Calculated properties

G0W0 from r2SCAN predicts that SrGeO3 (space group P21/c) has a calculated fundamental band gap from G₀W₀ of 6.19 eV. When SrGeO3 (cubic perovskite, Pm-3m) is measured, the band gap is 2.7 eV.

G0W0 from r2SCAN predicts that AgTaWO₆ (space group R3) has a calculated fundamental band gap from G₀W₀ of 3.30 eV.

G0W0 from r2SCAN predicts that ZrMo₂O₈ (space group C2/m) has a calculated fundamental band gap from G₀W₀ of 4.78 eV.

G0W0 for the filled bands (from r2SCAN, with r2SCAN's spin-orbit coupling) gives orthorhombic Zr₃N₄ a calculated fundamental band gap from G₀W₀ of 1.94 eV, a width of the uppermost valence-band manifold from G0W0 of 5.58 eV and a calculated G₀W₀ quasiparticle gap less the width of the topmost group of valence bands of -3.64 eV. In the lab, Zr3N4 (Pnma) shows a band gap of 1.8 eV (optical absorption).

G0W0 from r2SCAN gives ScAlN2 (space group Pna21) a calculated fundamental band gap from G₀W₀ of 4.82 eV.

G0W0 from r2SCAN predicts that Na₂SiAs₂ (space group Ibam) (atoms: as cut) has a calculated fundamental band gap from G₀W₀ of 1.71 eV.

G0W0 from r2SCAN predicts that Bi₂SiO₅ (space group Cmc2₁) has a calculated fundamental band gap from G₀W₀ of 4.52 eV.

G0W0 from r2SCAN gives CsSmCdTe₃ (space group Cmcm) (remark: 4f levels left out) a calculated fundamental band gap from G₀W₀ of 2.85 eV.

G0W0 from r2SCAN gives In2AlSb3 (space group I-4m2) a calculated fundamental band gap from G₀W₀ of 0.96 eV.

G0W0 from r2SCAN predicts that Ga₂Si₂O₇ (space group C2/c) has a calculated fundamental band gap from G₀W₀ of 7.25 eV.

G0W0 from r2SCAN gives Sm₃SbO₃ (space group C2/m) (remark: 4f levels left out) a calculated fundamental band gap from G₀W₀ of 1.49 eV.

G0W0 from r2SCAN predicts that ordered Mg₀.₅Hg₀.₅Te (space group I-42d) has a calculated fundamental band gap from G₀W₀ of 1.92 eV.

G0W0 from r2SCAN gives InSiTe₃ (space group R-3) a calculated fundamental band gap from G₀W₀ of 1.43 eV.

G0W0 from r2SCAN predicts that KBiO₂ (space group C2/c) has a calculated fundamental band gap from G₀W₀ of 3.30 eV.

G0W0 from r2SCAN predicts that pyrochlore Sm₂Sn₂O₇ (remark: 4f levels left out) has a calculated fundamental band gap from G₀W₀ of 5.09 eV.

G0W0 from r2SCAN predicts that La3YO6 (space group Ia-3) has a calculated fundamental band gap from G₀W₀ of 5.05 eV.

G0W0 from r2SCAN gives ordered Mg₀.₅Zn₀.₅Te (space group P-4m2) a calculated fundamental band gap from G₀W₀ of 3.10 eV.

G0W0 from r2SCAN predicts that MgCdSi2P4 (space group I-4) has a calculated fundamental band gap from G₀W₀ of 2.34 eV.

G0W0 from r2SCAN predicts that cubic perovskite LaGaO₃ has a calculated fundamental band gap from G₀W₀ of 5.04 eV. In experiments on LaGaO3 (Pnma), the band gap is 4.4 eV.

G0W0 from r2SCAN gives Y₄TiSi₂O₉F₆ (space group Cmcm) a calculated fundamental band gap from G₀W₀ of 5.70 eV.

G0W0 from r2SCAN gives spinel CdIn₂O₄ (space group Fd-3m) a calculated fundamental band gap from G₀W₀ of 2.83 eV.

G0W0 from r2SCAN predicts that Sc₂I₃ (space group C2/m) has a calculated fundamental band gap from G₀W₀ of 1.09 eV.

G0W0 from r2SCAN predicts that K₄Bi₂O₅ (space group P-1) has a calculated fundamental band gap from G₀W₀ of 4.56 eV.

G0W0 from r2SCAN predicts that Sc3AlO6 (space group Ia-3) has a calculated fundamental band gap from G₀W₀ of 5.62 eV.